Calculated properties

GGA-PBE gives AlGaNAs (No. 156) a lattice parameter a of 3.559 angstrom, a unit cell dimension c of 6.048 angstrom, a D_calc of 4.647 g/cm³, a mean nearest-neighbour distance of 2.108 angstrom and a minimum interatomic distance of 1.994 angstrom.
GGA-PBEsol predicts that ordered Cd₀.₇₅Zn₀.₂₅S (No. 156) has a lattice parameter a of 4.031 angstrom and a unit cell dimension c of 13.29 angstrom.
GGA-PBE predicts that ordered Ba₀.₅Sr₀.₅NbO₃ (No. 225) has a lattice parameter a of 8.192 angstrom.
GGA-PBEsol predicts that an In_{Zn} center (site 2 of 3) in ordered Mg₀.₂₅Zn₀.₇₅O (No. 156) (on 1 of 12 sublattice sites) has a lattice parameter a of 3.278 angstrom, a unit cell dimension c of 10.46 angstrom, a mean dopant–neighbour distance over the 4 closest atoms of 2.098 angstrom and a per-atom volume change ΔV/V0 of 2.603 %.
GGA-PBE predicts that Hf3CN2 (P-3m1) (under +0.8% of biaxial strain in the (0001) plane ({111} on the underlying cubic axes)) has a lattice parameter a of 3.274 angstrom and a unit cell dimension c of 7.880 angstrom.
In the lab, Sb2Se2Te (R3m) shows a = 4.112, c = 29.495 Å (diffraction). PBE+D3(BJ) gives Sb₂Se₂Te (No. 160) a lattice parameter a of 4.108 angstrom, a unit cell dimension c of 28.58 angstrom, a D_calc of 6.309 g/cm³, a mean nearest-neighbour distance of 2.909 angstrom and a mean spacing of neighbouring layers of 9.528 angstrom.
GGA-PBE predicts that 2H-Si₀.₅Ge₀.₅ has a lattice parameter a of 3.941 angstrom and a unit cell dimension c of 6.511 angstrom.
In the lab, FeSi (P213) shows a = 4.489 Å (B20, 298 K) and a density of 6.18 g/cm³. r²SCAN gives B20 FeSi a lattice parameter a of 4.405 angstrom, a D_calc of 6.524 g/cm³, a mean nearest-neighbour distance of 2.257 angstrom and a minimum interatomic distance of 2.257 angstrom.
r²SCAN gives TlCsClI (No. 99) a lattice parameter a of 4.936 angstrom, a unit cell dimension c of 7.672 angstrom, a D_calc of 4.439 g/cm³, a mean nearest-neighbour distance of 3.237 angstrom and a minimum interatomic distance of 2.957 angstrom.
GGA-PBEsol gives Al₂NiRu (No. 123) a lattice parameter a of 2.971 angstrom, a unit cell dimension c of 5.675 angstrom, a D_calc of 7.086 g/cm³, a mean nearest-neighbour distance of 2.533 angstrom and a minimum interatomic distance of 2.532 angstrom.
GGA-PBE predicts that B3Al2As5 (C2) has a lattice parameter a of 11.40 angstrom, a lattice parameter b of 5.210 angstrom, a unit cell dimension c of 8.101 angstrom and a ∠(a, c) of the conventional cell of 133.7 °.
r²SCAN gives Sn₅Ge₇ (No. 5) a lattice parameter a of 8.897 angstrom, a lattice parameter b of 8.965 angstrom and a unit cell dimension c of 7.540 angstrom.
GGA-PBEsol gives a Hf_{V} center in VGe₃ (No. 223) (25% Hf substitution) a lattice parameter a of 5.079 angstrom, a mean dopant–neighbour distance over the 12 closest atoms of 2.910 angstrom and a per-atom volume change ΔV/V0 of 3.894 %.
rVV10 predicts that GeBi₂Sb₂Se₇ (No. 156) has a lattice parameter a of 4.161 angstrom and a unit cell dimension c of 22.46 angstrom.
GGA-PBEsol predicts that KAlGeO4 (P31c) has a lattice parameter a of 5.239 angstrom and a unit cell dimension c of 9.060 angstrom.
GGA-PBE predicts that Cu2InAlO4 (R-3m) has a lattice parameter a of 3.111 angstrom and a unit cell dimension c of 35.01 angstrom.
r²SCAN gives Al2B3N5 (Cm) a lattice parameter a of 5.710 angstrom, a lattice parameter b of 2.660 angstrom, a unit cell dimension c of 11.53 angstrom and a ∠(a, c) of the conventional cell of 91.91 °.
GGA-PBE predicts that AlIn₂PAs₂ (No. 8) has a lattice parameter a of 13.92 angstrom, a lattice parameter b of 4.210 angstrom and a unit cell dimension c of 5.957 angstrom.
GGA-PBEsol predicts that a Mg_{In} center in GaAlInYO₆ (No. 146) (on 1 of 4 sublattice sites) has a lattice parameter a of 5.259 angstrom, a unit cell dimension c of 13.27 angstrom, a mean dopant–neighbour distance over the 6 closest atoms of 2.159 angstrom and a per-atom volume change ΔV/V0 of -0.760 %.
Experiment gives Ag2ReCl6 (R-3) a = 6.573, c = 16.731 Å (293 K, diffraction). rev-vdW-DF2 predicts that Ag₂ReCl₆ (No. 148) has a lattice parameter a of 6.509 angstrom and a unit cell dimension c of 16.74 angstrom.
GGA-PBEsol predicts that a Cd_{Ag} center in AgNO₃ (No. 161) (25% Cd substitution) has a lattice parameter a of 4.987 angstrom, a unit cell dimension c of 17.60 angstrom, a mean dopant–neighbour distance over the 6 closest atoms of 2.346 angstrom and a per-atom volume change ΔV/V0 of -0.551 %.
GGA-PBEsol predicts that InSc₃YN₅ (No. 8) has a lattice parameter a of 5.642 angstrom, a lattice parameter b of 3.258 angstrom, a unit cell dimension c of 13.27 angstrom, a D_calc of 5.620 g/cm³, a mean nearest-neighbour distance of 2.276 angstrom and an average distance d_avg from In to the 6 nearest atoms of 2.319 angstrom.
GGA-PBEsol gives Si substituting for Al in In2GaAlN4 (P3m1) (1 in 4) a lattice parameter a of 3.323 angstrom, a unit cell dimension c of 11.01 angstrom, a mean dopant–neighbour distance over the 4 closest atoms of 1.839 angstrom and a per-atom volume change ΔV/V0 of 0.054 %.
GGA-PBEsol predicts that a 2D sheet of NbSTe has a lattice parameter a of 3.251 angstrom, a lattice parameter b of 6.080 angstrom, a mean nearest-neighbour distance of 2.564 angstrom, a z_max − z_min of the atomic positions of 3.889 angstrom and an average distance d_avg from Te to the 3 nearest atoms of 2.844 angstrom.
GGA-PBEsol predicts that a P_{Si} center (site 4 of 6) in ordered Sn₀.₄Si₀.₆ (No. 160) (16.7% P substitution) has a lattice parameter a of 4.154 angstrom, a unit cell dimension c of 50.60 angstrom, a mean dopant–neighbour distance over the 4 closest atoms of 2.494 angstrom and a per-atom volume change ΔV/V0 of -0.141 %.
GGA-PBE predicts that NaSrP (P-62m) has a lattice parameter a of 7.701 angstrom, a unit cell dimension c of 4.498 angstrom, a D_calc of 3.053 g/cm³, a mean nearest-neighbour distance of 3.024 angstrom and a minimum interatomic distance of 2.920 angstrom.
GGA-PBE predicts that a (010) film of IrNiSi2 (about 12 Å thick (on the ordered crystal's own axes)) has a lattice parameter a of 3.300 angstrom, a lattice parameter b of 5.432 angstrom, a mean nearest-neighbour distance of 2.329 angstrom and a z_max − z_min of the atomic positions of 10.82 angstrom.
GGA-PBEsol gives a Ga_{Si} center (4-fold site) in titanite-type MnSi₂O₅ (on 1 of 8 sublattice sites) a lattice parameter a of 6.845 angstrom, a lattice parameter b of 8.001 angstrom, a unit cell dimension c of 6.749 angstrom, a mean dopant–neighbour distance over the 4 closest atoms of 1.815 angstrom and a per-atom volume change ΔV/V0 of 3.772 %.
As measured, AlNb2C (P63/mmc) has a = 3.107, c = 13.888 Å (polycrystal, aluminium-poor samples). GGA-PBE predicts that AlNb₂C MAX phase (No. 194) has a lattice parameter a of 3.112 angstrom and a unit cell dimension c of 13.93 angstrom.
PBE+D3(BJ) predicts that a Bi_{S} center (next to 3 Ti) in MoTiS₄ (No. 187) (on 1 of 16 sublattice sites) has a lattice parameter a of 3.191 angstrom, a unit cell dimension c of 12.48 angstrom, a mean dopant–neighbour distance over the 3 closest atoms of 3.030 angstrom and a per-atom volume change ΔV/V0 of 3.316 %.
GGA-PBEsol gives ScYN₂ (No. 12) a lattice parameter a of 10.95 angstrom, a lattice parameter b of 3.305 angstrom, a unit cell dimension c of 5.740 angstrom and a ∠(a, c) of the conventional cell of 100.1 °.
r2SCAN+rVV10 predicts that ordered MoS₀.₅Te₁.₅ (No. 156) has a lattice parameter a of 6.888 angstrom and a unit cell dimension c of 13.73 angstrom.